DFT results

formula, symmetry, functional, result, measured
hcp Ru, "P63/mmc, hexagonal", r2SCAN meta-GGA, elastic constant C33 675.9 GPa; elastic constant C44 195.8 GPa; Poisson's ratio (Hill average) 0.249; longitudinal speed of sound in a polycrystal 7.041 km/s; transverse speed of sound in a polycrystal 4.070 km/s; elastic Debye temperature 564.3 K, "C33 = 624 GPa (hexagonal, single crystal, 298 K), C44 = 185.3 GPa (hcp, single crystal, 173 K), Poisson's ratio = 0.251 (hcp), longitudinal speed of sound = 6530 m/s (hcp, 293 K), transverse speed of sound = 3740 m/s (hcp), Debye temperature = 600 K (hexagonal, approximate)"
tetragonal TiTa2Ir, "P42/mmc, tetragonal", GGA-PBEsol, elastic constant C33 427.6 GPa; elastic constant C44 87.14 GPa; Poisson's ratio (Hill average) 0.298; longitudinal speed of sound in a polycrystal 4.996 km/s; transverse speed of sound in a polycrystal 2.679 km/s; elastic Debye temperature 351.7 K, -
tetragonal Zr2Ti2GeSi, "P4mm, tetragonal", GGA-PBEsol, elastic constant C33 294.9 GPa; elastic constant C44 86.19 GPa; Poisson's ratio (Hill average) 0.286; longitudinal speed of sound in a polycrystal 6.226 km/s; transverse speed of sound in a polycrystal 3.407 km/s; elastic Debye temperature 436.6 K, -
trigonal LiCaYF6, "P3, trigonal", HSE06 hybrid DFT, elastic constant C33 161.1 GPa; elastic constant C44 54.36 GPa; Poisson's ratio (Hill average) 0.290; longitudinal speed of sound in a polycrystal 5.776 km/s; transverse speed of sound in a polycrystal 3.144 km/s; elastic Debye temperature 461.8 K, -
hexagonal LaPt3Cu2, "P6/mmm, hexagonal", GGA-PBEsol, "elastic constant C33 299.2 GPa; elastic constant C44 66.19 GPa; Drude plasma energy (mean over directions) 4.380 eV; Drude plasma energy (in the basal plane) 3.886 eV; Drude plasma energy (along c) 5.230 eV; resistivity times mean free path, ρλ (mean over directions) 14.06 10⁻¹⁶ Ω m²", -
rhombohedral NaBiSeTe, "R3m, rhombohedral", GGA-PBEsol, elastic constant C33 43.29 GPa; elastic constant C44 19.17 GPa; Poisson's ratio (Hill average) 0.261; longitudinal speed of sound in a polycrystal 3.055 km/s; transverse speed of sound in a polycrystal 1.738 km/s; elastic Debye temperature 186.9 K, -
rhombohedral FrRb2Ag3P2, "R-3m, rhombohedral", GGA-PBEsol, elastic constant C33 46.29 GPa; elastic constant C44 14.25 GPa; Poisson's ratio (Hill average) 0.298; longitudinal speed of sound in a polycrystal 2.716 km/s; transverse speed of sound in a polycrystal 1.456 km/s; elastic Debye temperature 158.4 K, -
tetragonal TiW4, "I4/m, tetragonal", GGA-PBEsol, elastic constant C33 471.5 GPa; elastic constant C44 107.2 GPa; Poisson's ratio (Hill average) 0.312; longitudinal speed of sound in a polycrystal 5.070 km/s; transverse speed of sound in a polycrystal 2.649 km/s; elastic Debye temperature 353.4 K, -
tetragonal Ti3W2Ru, "P4/mmm, tetragonal", GGA-PBEsol, "elastic constant C33 303.5 GPa; elastic constant C44 78.08 GPa; Drude plasma energy (mean over directions) 6.553 eV; Drude plasma energy (in the basal plane) 7.183 eV; Drude plasma energy (along c) 5.062 eV; resistivity times mean free path, ρλ (mean over directions) 5.993 10⁻¹⁶ Ω m²", -
hexagonal Li2AgAs, "P63/mmc, hexagonal", HSE06 hybrid DFT, elastic constant C33 87.54 GPa; elastic constant C44 17.46 GPa; Poisson's ratio (Hill average) 0.280; longitudinal speed of sound in a polycrystal 4.144 km/s; transverse speed of sound in a polycrystal 2.291 km/s; elastic Debye temperature 295.0 K, -
hexagonal YVB4, "P6/mmm, hexagonal", DFT-LDA, elastic constant C33 444.4 GPa; elastic constant C44 236.6 GPa; Poisson's ratio (Hill average) 0.131; longitudinal speed of sound in a polycrystal 9.958 km/s; transverse speed of sound in a polycrystal 6.490 km/s; elastic Debye temperature 1009 K, -
tetragonal SrCoSi6, "P4/mmm, tetragonal", GGA-PBEsol, elastic constant C33 158.5 GPa; elastic constant C44 58.05 GPa; Poisson's ratio (Hill average) 0.297; longitudinal speed of sound in a polycrystal 6.429 km/s; transverse speed of sound in a polycrystal 3.457 km/s; elastic Debye temperature 455.5 K, -
hexagonal RbCdP, "P63/mmc, hexagonal", vdW-DF3-opt1, elastic constant C33 37.95 GPa; elastic constant C44 15.49 GPa; Poisson's ratio (Hill average) 0.233; longitudinal speed of sound in a polycrystal 3.780 km/s; transverse speed of sound in a polycrystal 2.230 km/s; elastic Debye temperature 238.8 K, -
trigonal Ti5VCN5, "P3m1, trigonal", GGA-PBEsol, elastic constant C33 539.6 GPa; elastic constant C44 226.3 GPa; Poisson's ratio (Hill average) 0.225; longitudinal speed of sound in a polycrystal 10.12 km/s; transverse speed of sound in a polycrystal 6.033 km/s; elastic Debye temperature 947.4 K, -
trigonal HfZr3S3Se5, "P3m1, trigonal", rVV10, elastic constant C33 43.11 GPa; elastic constant C44 10.45 GPa; Poisson's ratio (Hill average) 0.241, -
lithium niobate-type MgTiO3, -, GGA-PBEsol, elastic constant C33 265.2 GPa; elastic constant C44 73.32 GPa; Poisson's ratio (Hill average) 0.289; longitudinal speed of sound in a polycrystal 8.487 km/s; transverse speed of sound in a polycrystal 4.626 km/s; elastic Debye temperature 709.2 K, "MgTiO3 (R-3): Debye temperature = 687 K (from elastic constants, from the density and sound velocities measured by Liebermann); MgTiO3 (ilmenite structure, R-3): longitudinal speed of sound = 8.38 km/s (polycrystal), transverse speed of sound = 4.49 km/s (polycrystal)"
Cr8Al3C, P422, GGA-PBEsol, elastic constant C33 310.1 GPa; elastic constant C44 114.0 GPa; Poisson's ratio (Hill average) 0.304; longitudinal speed of sound in a polycrystal 7.232 km/s; transverse speed of sound in a polycrystal 3.837 km/s; elastic Debye temperature 564.2 K, -
rhombohedral Na3TaSSe3, "R3m, rhombohedral", GGA-PBEsol, elastic constant C33 10.82 GPa; elastic constant C44 6.37 GPa; Poisson's ratio (Hill average) 0.316; longitudinal speed of sound in a polycrystal 2.237 km/s; transverse speed of sound in a polycrystal 1.161 km/s; elastic Debye temperature 109.9 K, -
tetragonal In2Te5, "I4/m, tetragonal", GGA-PBEsol, elastic constant C33 53.81 GPa; elastic constant C44 12.07 GPa; highest zone-centre vibration of the computed cell 186.9 cm⁻¹; Poisson's ratio (Hill average) 0.193; longitudinal speed of sound in a polycrystal 2.539 km/s; transverse speed of sound in a polycrystal 1.567 km/s, -
tetragonal LaMgPtGe2, "I-4m2, tetragonal", HSE06 hybrid DFT, elastic constant C33 174.5 GPa; elastic constant C44 72.21 GPa; Poisson's ratio (Hill average) 0.249; longitudinal speed of sound in a polycrystal 4.643 km/s; transverse speed of sound in a polycrystal 2.683 km/s; elastic Debye temperature 327.0 K, -
tetragonal SrMgTiPt2, "I-4m2, tetragonal", HSE06 hybrid DFT, elastic constant C33 140.4 GPa; elastic constant C44 24.34 GPa; Poisson's ratio (Hill average) 0.354; longitudinal speed of sound in a polycrystal 3.892 km/s; transverse speed of sound in a polycrystal 1.848 km/s; elastic Debye temperature 223.9 K, -
tetragonal SrAg5Zn, "I-4m2, tetragonal", GGA-PBEsol, elastic constant C33 145.9 GPa; elastic constant C44 20.40 GPa; Poisson's ratio (Hill average) 0.388, -
Cu4TiTe4, I-42m, HISS, elastic constant C33 78.43 GPa; elastic constant C44 29.97 GPa; highest zone-centre vibration of the computed cell 290.4 cm⁻¹; Poisson's ratio (Hill average) 0.274; longitudinal speed of sound in a polycrystal 3.687 km/s; transverse speed of sound in a polycrystal 2.056 km/s, -
hexagonal Zr4GaN2S, "P-6m2, hexagonal", GGA-PBEsol, elastic constant C33 278.2 GPa; elastic constant C44 124.6 GPa; Poisson's ratio (Hill average) 0.269; longitudinal speed of sound in a polycrystal 6.562 km/s; transverse speed of sound in a polycrystal 3.689 km/s; elastic Debye temperature 493.9 K, -
Lu2AuO2, I4/mmm, GGA-PBEsol, "elastic constant C33 157.5 GPa; elastic constant C44 22.85 GPa; Drude plasma energy (mean over directions) 4.410 eV; Drude plasma energy (in the basal plane) 5.379 eV; Drude plasma energy (along c) 0.677 eV; resistivity times mean free path, ρλ (mean over directions) 21.39 10⁻¹⁶ Ω m²", -
LaCdSi, I41md, GGA-PBEsol, elastic constant C33 154.2 GPa; elastic constant C44 46.74 GPa; Poisson's ratio (Hill average) 0.245; longitudinal speed of sound in a polycrystal 4.666 km/s; transverse speed of sound in a polycrystal 2.712 km/s; elastic Debye temperature 309.4 K, -
trigonal Y3SeS2, "P-3m1, trigonal", GGA-PBEsol, "elastic constant C33 125.7 GPa; elastic constant C44 78.24 GPa; Drude plasma energy (mean over directions) 5.452 eV; Drude plasma energy (in the basal plane) 5.514 eV; Drude plasma energy (along c) 5.327 eV; resistivity times mean free path, ρλ (mean over directions) 12.68 10⁻¹⁶ Ω m²", -
Ta2CoAl3, R-3m, HSE06 hybrid DFT, elastic constant C33 374.8 GPa; elastic constant C44 125.8 GPa; Poisson's ratio (Hill average) 0.252; longitudinal speed of sound in a polycrystal 5.938 km/s; transverse speed of sound in a polycrystal 3.421 km/s; elastic Debye temperature 464.0 K, -
hexagonal Ca3BPO3, "P63/mmc, hexagonal", GGA-PBEsol, elastic constant C33 101.9 GPa; elastic constant C44 36.13 GPa; Poisson's ratio (Hill average) 0.228; longitudinal speed of sound in a polycrystal 6.985 km/s; transverse speed of sound in a polycrystal 4.145 km/s; elastic Debye temperature 541.3 K, -
HfTi4S3Se7, P3m1, rVV10, elastic constant C33 40.26 GPa; elastic constant C44 12.17 GPa; Poisson's ratio (Hill average) 0.246, -
tetragonal CuInGa4Se8, "P-42m, tetragonal", GGA-PBEsol, elastic constant C33 58.46 GPa; elastic constant C44 27.60 GPa; Poisson's ratio (Hill average) 0.269; longitudinal speed of sound in a polycrystal 3.689 km/s; transverse speed of sound in a polycrystal 2.073 km/s; elastic Debye temperature 238.4 K, -
tetragonal Hf3Ni2Cu, "P4/mmm, tetragonal", HSE06 hybrid DFT, elastic constant C33 208.8 GPa; elastic constant C44 37.21 GPa; Poisson's ratio (Hill average) 0.364; longitudinal speed of sound in a polycrystal 4.103 km/s; transverse speed of sound in a polycrystal 1.896 km/s; elastic Debye temperature 250.9 K, -